Computed values

When Ni4AgCu in Amm2 is calculated with PET-OMat-S (machine-learned potential), the atomic volume is 12 Å3/atom.

When Ga2AlN2Sb in P3m1 is calculated with PET-MAD-S 1.6 (machine-learned potential), the lowest q = 0 optical phonon frequency ν$_{opt}$ (minus sign if imaginary) is 43.54 cm⁻¹.

When tetragonal Co$_{3}$Pt in I4/mmm, no. 139 is calculated with PET-OMat-S (machine-learned potential), the heat of formation is -0.1 eV atom⁻¹.

We ran PET-OMat-S (machine-learned potential) on CoPtCu5 in Cm (+2% biaxial strain in the (001) plane) and found that its atomic volume is 13 Å3/atom.

We ran r2SCAN50 on LaCmBr3Cl3 in P-6 and found that its net spin moment is 0.9 Bohr magnetons per atom.

When CuInSn in C2/m (on the lattice of AuInSn) is calculated with LDA, the electronic density of states near the Fermi level (within about 0.2 eV) is 0.475 states/eV per atom.

We ran HSE06 on monoclinic MgGaF$_{5}$ in C2/c, no. 15 (under biaxial strain of -3.6% in the (100) plane) and found that its average electron effective mass is 0.56 m_e.

When monoclinic In$_{2}$VF$_{6}$ in C2/m, no. 12 (alternating spin-up and spin-down (001) planes) is calculated with BLYP, the largest local magnetic moment (spin contribution) is 1.005 Bohr magnetons.

When hexagonal Hf$_{4}$MgN$_{2}$S in P-6m2, no. 187 is calculated with SevenNet-0 (machine-learned potential), the atomic volume is 16 Å3/atom.

When rhombohedral InGaZnO$_{4}$ (IGZO) in R3m, no. 160 (+4.5% shear, axes [11-20] and [1-100]) is calculated with TPSSh, the calculated bandgap energy is 2.2 eV. Experimentally, unstrained InGaZnO4 (R-3m) has a band gap of 3.27 eV (powder, optical gap).

When monoclinic Zr$_{3}$TiCo$_{4}$Ge$_{4}$ in Pm, no. 6 (+0.8% axial strain in the [100] direction) is calculated with PBEsol, the electronic density of states near the Fermi level (within about 0.4 eV) is 0.741 states/eV per atom, the ΔE vs. the undeformed cell is 0.510 meV per atom and the axial stress under uniaxial loading (tensile positive) is 1.612 GPa.

When trigonal HgMg$_{2}$S$_{2}$Se in P3m1, no. 156 is calculated with PBEsol, the lowest q = 0 optical phonon frequency ν$_{opt}$ (minus sign if imaginary) is 31.48 cm⁻¹.

We ran PBEsol+D3(BJ) on tetragonal Mg$_{4}$In$_{3}$Ga in P4/mmm, no. 123 and found that its atomic volume is 20 Å3/atom.

We ran PET-OMat-S (machine-learned potential) on MnFeRhGe in F-43m and found that its longitudinal acoustic velocity (polycrystalline average) is 5.439 km/s, its speed of sound (shear waves, polycrystal) is 2.796 km/s and its θ$_{D}$ from elastic constants is 398.5 K.

We ran LDA on cubic MgAu$_{2}$Ga in Fm-3m, no. 225 (biaxially strained by +2.4% in the (001) plane, cell otherwise fixed) and found that its electronic density of states near the Fermi level (within about 0.2 eV) is 0.316 states/eV per atom and its mean carrier speed at the Fermi energy is 9.782 10⁵ m/s.

When Ba4Cu8SnBiAs6 in I-42m (on the lattice of Ba4Ag8SnBiAs6) is calculated with r²SCAN, the electronic density of states near the Fermi level (within about 0.4 eV) is 0.362 states/eV per atom.

We ran HSE06 on rhombohedral MgZn$_{6}$Te$_{7}$ in R3m, no. 160 (remark: doubtful: the k-mesh, or the interpolation on it, may be too coarse) and found that its calculated minimum vertical band gap is 2.262 eV.

We ran r²SCAN on monoclinic Li$_{6}$TiFe$_{5}$O$_{12}$ in C2, no. 5 and found that its largest local magnetic moment (spin contribution) is 4.090 Bohr magnetons.

We ran HISS on tetragonal Ni$_{8}$B$_{3}$C in P422, no. 89 (under biaxial strain of -1.2% in the (110) plane) and found that its electronic density of states near the Fermi level (within about 0.4 eV) is 0.325 states/eV per atom, its ΔE vs. the undeformed cell is 3.524 meV per atom and its avg. in-plane stress (+ = tension) is -5.776 GPa.

When rhombohedral CTe$_{2}$ (carbon ditelluride) in R-3c, no. 167 (at a pressure of 1 GPa) is calculated with r2SCAN+D4, the calculated minimum vertical band gap is 1.190 eV.

When rhombohedral Mg$_{3}$La$_{2}$O$_{6}$ in R3m, no. 160 is calculated with r²SCAN, the average electron effective mass is 0.61 m_e.

We ran PBEsol on cubic CuCr$_{4}$AlSe$_{8}$ in F-43m, no. 216 (-2% axial strain in the [110] direction) and found that its atomic volume is 20 Å3/atom.

When rhombohedral Pb$_{3}$SeO$_{6}$ in R-3, no. 148 (at the lattice parameters of Ba$_{3}$SeO$_{6}$) is calculated with r²SCAN, the calculated minimum vertical band gap is 1.712 eV.

When tetragonal Ag$_{2}$ZnSnS$_{4}$ (silver zinc tin sulfide) in P-42c, no. 112 is calculated with PET-OMat-S (machine-learned potential), the heat of formation is -0.4 eV atom⁻¹.

We ran r²SCAN on monoclinic MoPd$_{3}$Ni in C2/c, no. 15 and found that its calculated bandgap energy is 0.0 eV.

When Ti6CrSb2 in Amm2 (at 12 GPa) is calculated with PET-OMAD-S (machine-learned potential), the atomic volume is 16 Å3/atom.

We ran MACE-MPA-0 (machine-learned potential) on Mo5Ni6Al in Immm and found that its lowest q = 0 optical phonon frequency ν$_{opt}$ (minus sign if imaginary) is 93.39 cm⁻¹.

When tetragonal Fe$_{5}$GaAl$_{4}$ in P4/mmm, no. 123 is calculated with LDA, the net spin moment is 0.3 Bohr magnetons per atom.

When tetragonal ZrRh$_{6}$Al in P4/mmm, no. 123 (under biaxial strain of -2% in the (001) plane) is calculated with PBEsol, the calculated bandgap energy is 0.0 eV.

We ran PET-OMat-S (machine-learned potential) on tetragonal W$_{5}$Ta$_{4}$Co in P4/mmm, no. 123 and found that its bulk modulus is 241 GPa.

When triclinic C$_{10}$H$_{22}$ (decane) in P-1, no. 2 (at a pressure of 1.5 GPa) is calculated with rVV10 (remark: doubtful), the m$_{h}$* (harmonic average over directions) is 2.100 m_e.

We ran r²SCAN on monoclinic Sc$_{2}$Ge$_{2}$Te$_{7}$ in C2/m, no. 12 and found that its heat of formation is -0.5 eV atom⁻¹.